Calculations on ScTlS2 [P63/mmc] with DFT (LDA) yield a calculated minimum direct energy gap of 1.571 eV.
Calculations on an atomically thin sheet of Sn2BiNbO6 [#146] (thickness 1 layer) with r²SCAN+rVV10 yield a calculated minimum direct energy gap of 3.114 eV.
Calculations on the (010) surface of gamma-Y2Si2O7 [P21/c] (10.8 Å film) with HSE06@PBE yield a calculated minimum direct energy gap of 5.900 eV.
Calculations on wurtzite InP [P63mc] with DFT (r2SCAN) yield a calculated minimum direct energy gap of 1.220 eV. In experiments on InP (P63mc), the band gap is 1.42 eV (nanostructure, 300 K, photoluminescence).